Simulation summary

[PBE] rhombohedral Ta₅Al₂C₃ (space group R3̄m, No. 166), +2% biaxial strain in the (0001) plane: electronic DOS in a window of about ±0.2 eV centered on the Fermi energy = 0.272 states/eV per atom, strain energy = 13.87 meV atom⁻¹, avg. in-plane stress (+ = tension) = 7.383 GPa
[PBEsol] cubic K2SiF6 (space group Fm-3m): average high-frequency dielectric constant = 1.859, orientationally averaged refractive index in the long-wavelength limit = 1.363, birefringence Δn (n_e − n_o) = 0.000; vs expt.: refractive index = 1.339 (single crystal, at 589 nm, 298 K)
[PBE] tetragonal Ag₂Zn (space group I4/mmm, No. 139): electronic DOS in a window of about ±0.2 eV centered on the Fermi energy = 0.289 states/eV per atom, mean magnitude of the group velocity on the Fermi surface = 11.42 10⁵ m/s
[SevenNet-0 (machine-learned potential)] Fe3N (space group P6322): V/N = 10 A^3/atom; vs expt.: volume = 10.58 Å³/atom (diffraction)
[PBEsol] monoclinic MgHgTe₁₀ (space group C2/m, No. 12), at 2 GPa: V/N = 30 A^3/atom
[PW91] Cd2Hg2STe3 (space group Pm), -2.4% biaxial strain in the (100) plane: strain energy = 4.557 meV atom⁻¹, avg. in-plane stress (+ = tension) = -0.939 GPa
[LDA] cubic Ni₄N, +1% biaxial strain in the (110) plane: total magnetic moment per atom = 0.2 μB per atom
[PBEsol] monoclinic Pt₂Ni₂GeSi₃ (space group Pm, No. 6), -1.6% biaxial strain in the (001) plane: lattice parameter a = 5.265 Å, unit-cell parameter b = 3.449 Å, c-axis length = 5.956 Å, ρ = 10.20 g/cc, average distance from each atom to its closest neighbor = 2.325 Å, shortest Pt–neighbor distance in the first coordination shell = 2.407 Å
[EAM (force field)] hexagonal MoAl₅ (space group P6₃22, No. 182), +2% uniaxial strain along [0001]: strain energy = 1.524 meV atom⁻¹, uniaxial stress (tension positive) = 1.406 GPa
[PET-MAD-S 1.6 (machine-learned potential)] monoclinic CsBi (space group P2₁/c, No. 14), +4.5% shear strain between [001] and [010]: strain energy = 2.065 meV atom⁻¹, shear stress τ = 0.289 GPa
[PBEsol] CuPt-ordered In₂PAs, -1% uniaxial strain along [0001]: strain energy = 0.790 meV atom⁻¹, uniaxial stress (tension positive) = -0.947 GPa
[PBEsol] HfW (space group Pm-3m), +1.6% biaxial strain in the (110) plane (remark: without LO-TO splitting): highest Γ-point phonon frequency = 161 1/cm
[PBE] rhombohedral Ti₁₃Ta₉Ni₈ (space group R3m, No. 160): highest spin magnetic moment among all atomic sites = 0.000 μ_B
[RPBE] 4H-SiC (space group P6₃mc, No. 186), +1.5% biaxial strain in the (0001) plane: conduction-band effective mass = 0.35 m_0; vs expt.: unstrained SiC (4H, P63mc): electron mass = 0.4 m_e (per valley with 3 valleys, used for Richardson constant on (0001))
[MACE-MPA-0 (machine-learned potential)] orthorhombic CuTaRuCo₅ (space group Pmm2, No. 25): bulk modulus = 196 GPa
[MACE-MPA-0 (machine-learned potential)] monoclinic FeCr₂Se₄ (space group C2/m, No. 12), +1.5% biaxial strain in the (010) plane: strain energy = 2.019 meV atom⁻¹, avg. in-plane stress (+ = tension) = 1.135 GPa
[PBE] GeS, ultrathin sheet: conduction-band effective mass = 0.31 m_0
[PBE+U] cubic BaSnZrTiO₆ (space group F4̄3m, No. 216): hole effective mass (harmonic mean over directions) = 0.871 m_0
[r2SCAN] monoclinic Ag₂CoSnO₄ (space group C2/m, No. 12), spins ferromagnetic: theoretical energy gap = 0.0 eV
[PBE] alpha-NaAlO₂, -0.5% uniaxial strain along [1-100]: theoretical energy gap = 4.8 eV
[PBEsol] monoclinic CaMgZn₄As₄ (space group P2/m, No. 10), +2.25% shear strain between [100] and [010]: softest optical mode frequency at q = 0 (negative if unstable) = 59.57 1/cm
[PET-OMAD-S (machine-learned potential)] trigonal In₄GaSc₃N₈ (space group P3m1, No. 156): softest optical mode frequency at q = 0 (negative if unstable) = 40.21 1/cm
[LDA] trigonal Ba₂LaFe₃O₉ (space group P3̄m1, No. 164), +1% uniaxial strain along [11-20]: average strain perpendicular to the loading direction = -0.247 %
[PBE] orthorhombic NaCuVO₄ (space group Cmcm, No. 63) (remark: doubtful): V/N = 12 A^3/atom